Calculations on a neutral gallium monovacancy (site 2 of 2) in AlGa2BSb4 in R3m (32-atom cell) with DFT (LDA) yield a density of states within about 0.4 eV of the Fermi level of 0.220 states/eV per atom.
Calculations on a (110) film of MnCo2Si (about 8 Å thick, with Ni for the outermost Co) with DFT-r2SCAN yield a magnetic moment of 1.24 μB per atom.
Calculations on a sheet of BN in P-6m2 (1 layer) with r2SCAN+rVV10 yield a cleavage energy of 0.36 J/m².
Calculations on indium on the zinc site in Al4ZnPd in R-3m (1 in 4) with PET-OMAD-S (machine-learned potential) yield a substitution energy of 0.66 eV.
With DFT-r2SCAN, we obtain for alpha-BiB3O6 a calculated widest gap near the Fermi level of 4.419 eV and a calculated gap between filled and empty levels of 4.419 eV. In the lab, it shows a band gap of 4.55 eV (single crystal).
With DFT (LDA), we obtain for a sheet of CrSBr in Pmmn (2 layers) an electron affinity of 5.64 eV.
With PET-OMAD-S+D3(BJ) (machine-learned potential), we obtain for a (1 1 0)-oriented surface of cubic ZnS (9.6 Å film) a surface energy of 0.80 J/m².
With Vashishta (force field), we obtain for zinc-blende InP in F-43m a volume of 25.3 Å³ per atom. Measurements on InP (F-43m) find a volume of 25.03 Å³/atom (diffraction).
Calculations on a (001)-oriented film of Al6Co (about 13 Å thick, with Cu for the outermost Al) with DFT-PBE yield a work function of 4.47 eV.
With PET-OMAD-S (machine-learned potential), we obtain for a neutral titanium monovacancy in ZrTiN2 in P4/mmm (32-atom cell, from the pure elements) a formation energy of 3.07 eV.
Calculations on a (0 1 0)-oriented surface of CuNiCo in Imm2 (5.3 Å film) with PET-OMat-S (machine-learned potential) yield a surface energy of 2.19 J/m².
With DFT (LDA), we obtain for AlGaNP in R3m a bulk modulus of 114 GPa.
Calculations on Br substituting for S in Hf2S in P63/mmc (1 in 8) with DFT-PBE yield a density of states within about 0.4 eV of the Fermi level of 0.504 states/eV per atom.
With DFT (LDA), we obtain for monoclinic ZrLi2O3 in C2/c (remark: doubtful: it includes the strain energy of another functional's geometry) a formation energy of -3.05 eV per atom. In experiments on it, the formation enthalpy is -1760.2 kJ/mol (298.15 K).
Calculations on AlGa2InP4 in P-4m2 with HSE06@PBE yield a calculated widest gap near the Fermi level of 2.132 eV and a calculated gap between filled and empty levels of 2.132 eV.
With DFT-PBE, we obtain for a 2D slab of Zr2Hf2Se5S3 a mean distance to the nearest neighbour of 2.609 Å, a height between the outermost atoms of 3.217 Å, a lattice constant a of 7.478 Å, a lattice constant b of 12.95 Å, a mean distance from Se to its 3 nearest neighbours of 2.694 Å and a mean distance from S to its 3 nearest neighbours of 2.566 Å.